{"compound": "hexagonal CrTaN2", "space_group": "P-6m2, #187", "method": "PET-OMat-S (machine-learned potential)", "remark": "not the ground state", "elastic constant C44 [GPa]": 133.9, "Poisson's ratio (Hill average)": 0.233, "longitudinal speed of sound in a polycrystal [km/s]": 6.667, "transverse speed of sound in a polycrystal [km/s]": 3.932, "elastic Debye temperature [K]": 607.9}
{"compound": "monoclinic Mn5Se8", "space_group": "C2/m, #12", "method": "DFT-PBE", "net magnetic moment [μB per atom]": 0.14}
{"compound": "cubic SnSrO3", "system": "at 16 GPa", "measured": "SnSrO3 (Pnma) at ambient pressure: volume = 13.13 Å³/atom (diffraction)", "method": "DFT-PBEsol", "volume [Å³ per atom]": 12.3}
{"compound": "tetragonal TiGeO4", "space_group": "P-42_1m, #113", "method": "PBE0", "calculated smallest direct gap [eV]": 3.951}
{"compound": "monoclinic AlGaInN3", "space_group": "Cm, #8", "method": "MACE-MPA-0 (machine-learned potential)", "volume [Å³ per atom]": 12.5}
{"compound": "AuAlTi2O6", "space_group": "Pmm2", "system": "at 5 GPa", "method": "DFT-PBEsol", "volume [Å³ per atom]": 11.1}
{"compound": "tetragonal Mn2Mg2N", "space_group": "P4/mmm, #123", "method": "PET-OMat-S (machine-learned potential)", "formation energy [eV per atom]": 0.00}
{"compound": "monoclinic ordered AlP0.25As0.75", "space_group": "Cm, #8", "method": "HSE03", "calculated smallest direct gap [eV]": 2.280}
{"compound": "Bi2Se", "space_group": "P-3m1", "system": "+1.2% uniaxial strain along [11-20]", "method": "PBE+D3(BJ)", "volume [Å³ per atom]": 30.4}
{"compound": "tetragonal AlCuCoTi", "space_group": "P4mm, #99", "system": "+1% uniaxial strain along [100], other dimensions held", "method": "DFT-PBEsol", "mean distance to the nearest neighbour [Å]": 2.503, "shortest distance from Cu to its first shell of neighbours [Å]": 2.537, "longest distance from Cu to its first shell of neighbours [Å]": 3.044}
{"compound": "tetragonal VTaSe5", "space_group": "I4mm, #107", "system": "on the lattice of TaNbSe5", "method": "DFT-PBEsol", "net magnetic moment [μB per atom]": 0.12}
{"compound": "tetragonal NbHf3O8", "space_group": "I-42m, #121", "method": "DFT (LDA)", "remark": "doubtful: the average over energy may be far from the value at the Fermi level itself, and can even change the other way", "density of states within about 0.4 eV of the Fermi level [states/eV per atom]": 0.336}
{"compound": "monoclinic PdZrS4", "space_group": "P2/m, #10", "system": "+2.4% biaxial strain in the (100) plane", "method": "rVV10", "energy relative to the unstrained cell [meV/atom]": 8.961, "mean in-plane stress, positive in tension [GPa]": 2.700}
{"compound": "LaCN2Cl", "space_group": "P21/m", "system": "+4.5% biaxial strain in the (001) plane", "method": "optB88-vdW", "calculated smallest direct gap [eV]": 3.169}
{"compound": "tetragonal CoMnLi2As2", "space_group": "P-4m2, #115", "system": "-0.8% uniaxial strain along [100]", "method": "DFT-PBE", "remark": "doubtful", "net magnetic moment [μB per atom]": 0.27}
{"compound": "tetragonal Mo8N5", "space_group": "P-4m2, #115", "method": "DFT-PBEsol", "volume [Å³ per atom]": 11.3}